DFT results

PET-OMAD-S (machine-learned potential) run on Sc4RuCu2Ga (space group R-3m), silicon replacing gallium, substitution level 1/4 finished: substitution energy = -0.30 eV
DFT-PBEsol run on BaLa2FeS5 (space group I4/mcm), neutral lanthanum vacancy defect, supercell size: 36 atoms (remark: doubtful: it relaxed to a cell whose proportions differ from the given one's by over 8%) finished: theoretical gap between filled and empty levels = 0.000 eV
DFT-r2SCAN run on Ba2Ti3Se8(110) surface (space group C2/m), film 13.2 angstroms in thickness finished: electron affinity = 3.69 eV
DFT (LDA) run on Mn4GeS8 (space group F-43m), (001) surface, 13.9 Å film finished: net magnetic moment = 1.12 μB per atom
DFT-r2SCAN run on La4Ni3O8 (space group I4/mmm), selenium replacing nickel (site 2 of 2), substitution level 1/6 finished: density of states within about 0.4 eV of the Fermi level = 0.103 states/eV per atom, net spin moment of the cell = 4 μB, largest spin moment on one atom = 0.858 μB
DD-RSH-CAM run on alpha-AlF3, chlorine replacing fluorine, substitution level 1/24 finished: theoretical widest gap near the Fermi level = 11.79 eV, theoretical gap between filled and empty levels = 11.79 eV [expt.: undoped AlF3 (R-3c): band gap = 11.0 eV (approximate value)]
r2SCAN+rVV10 run on RuNi3Al4 (space group P4/mmm), (110) surface, 4.2 Å film finished: density of states within about 0.2 eV of the Fermi level = 0.646 states/eV per atom
MACE-MPA-0 (machine-learned potential) run on LaIrAuGa2 (space group P4/nmm) finished: formation energy = -0.71 eV per atom
r2SCAN+SOC run on TaNbCN (space group P3m1), neutral tantalum vacancy defect (next to 3 C and 3 N), 48-atom cell, chemical potentials of the pure elements (remark: doubtful: it includes the strain energy of another functional's geometry) finished: formation energy = 3.38 eV
r2SCAN+D3(BJ) run on CaPdAgSi2 (space group I-4m2), (100) surface, 10.5 Å film finished: surface energy = 1.45 J/m²
DFT-r2SCAN run on Cu2Ni3Sn2 (space group Cm), (010) surface, 9.7 Å film finished: mean distance to the nearest neighbour = 2.432 Å, distance between the film's outermost nuclei = 8.074 Å, shortest distance between two atoms = 2.321 Å
SOGGA run on Ti2IrRhCo2Al2 (space group P-4m2), neutral aluminum-on-cobalt antisite defect (site 1 of 2), supercell size: 32 atoms finished: density of states within about 0.4 eV of the Fermi level = 0.558 states/eV per atom, spin polarisation near the Fermi level = 30.35 %, net spin moment of the cell = 7.863 μB, largest spin moment on one atom = 1.024 μB
PBEsol+SOC run on D03 Mg3Pr(110) surface, film 5.2 angstroms in thickness finished: net magnetic moment = 0.65 μB per atom
DFT-r2SCAN run on CaMgAu2 (space group P4/mmm) finished: lattice constant a = 3.438 Å, lattice constant c = 6.916 Å, density = 9.311 g/cm³, mean distance to the nearest neighbour = 2.923 Å, shortest distance between two atoms = 2.856 Å
DFT-PBEsol run on LaNiBN(100) surface (space group P4/nmm), film 5.6 angstroms in thickness finished: surface energy = 1.78 J/m²
DFT (LDA) run on Zr2Te(100) surface (space group C2/m), film 22.8 angstroms in thickness finished: work function = 4.26 eV
DFT-r2SCAN run on AsS2 (space group P2_1), iridium replacing arsenic (site 3 of 4), substitution level 1/8 finished: theoretical widest gap near the Fermi level = 0.737 eV, theoretical gap between filled and empty levels = 0.737 eV
r2SCAN+rVV10 run on CsTlTeSe2 (space group C2/m) finished: formation energy = -0.63 eV per atom
MS-PBEl run on Au4Ag3(110) surface (space group Immm), film 11.7 angstroms in thickness (remark: doubtful: it includes the strain energy of another functional's geometry) finished: surface energy = 0.85 J/m²
DFT-PBEsol run on Ca3Au4Zn2In2 (space group P-3m1), neutral indium-on-gold antisite defect (8-fold site), 33-atom cell, chemical potentials of the pure elements (remark: doubtful) finished: formation energy = 0.98 eV
DFT-r2SCAN run on Te2As2Se, neutral As vacancy in a sheet, 60-atom cell (remark: doubtful: the cells may differ in a second way, such as a distortion that only some of them made, so their differences needn't come from the stated change) finished: work function = 5.12 eV
DFT-PBEsol run on YRh2Pt (space group C2/m), silver replacing platinum (site 1 of 2), substitution level 1/9 finished: density of states within about 0.4 eV of the Fermi level = 0.676 states/eV per atom
HSE06+D3(BJ) run on Sc2BiSbTe6 (space group P1), Y substituting for Sc (site 2 of 2), 1 in 6 finished: theoretical widest gap near the Fermi level = 1.119 eV, theoretical gap between filled and empty levels = 1.119 eV
DFT-r2SCAN run on Sc3CoIn2 (space group P4/mmm), neutral In-on-Co antisite, 24-atom cell finished: mean outward shift of the defect site's first shell of neighbours = 0.134 Å, largest shift of a host atom = 0.134 Å
MS0 run on NbRu5NiAl5 (space group I-4m2) finished: density of states within about 0.4 eV of the Fermi level = 0.407 states/eV per atom
OFR2 run on In4Ga3As7 (space group Cm), lead replacing indium (site 3 of 4), substitution level 1/12 (remark: doubtful: it includes the strain energy of another functional's geometry) finished: substitution energy = 1.15 eV
r2SCAN+SOC run on V3PtN(100) surface (space group C2/m), film 8.8 angstroms in thickness finished: work function = 4.87 eV
DFT-r2SCAN run on Ti3In (space group Fm-3m), neutral nitrogen interstitial, supercell size: 32 atoms finished: density of states within about 0.4 eV of the Fermi level = 0.863 states/eV per atom, spin polarisation near the Fermi level = -19.32 %, largest spin moment on one atom = 1.557 μB
SOGGA run on LaY3AgAu (space group I4/mmm) finished: formation energy = -0.37 eV per atom
r2SCAN+SOC run on NaAuGe (space group Imm2), neutral gold vacancy defect, supercell size: 24 atoms finished: density of states within about 0.4 eV of the Fermi level = 0.282 states/eV per atom
DFT-r2SCAN run on TaIr (space group Pmma) finished: lattice constant a = 13.79 Å, lattice constant b = 2.862 Å, lattice constant c = 4.822 Å [expt.: a = 13.661, b = 2.83, c = 4.803 Å (diffraction, on the paper's own axes)]
HSE12s+SOC run on Mo3Cu4Al4 (space group Cm) finished: density of states within about 0.4 eV of the Fermi level = 0.345 states/eV per atom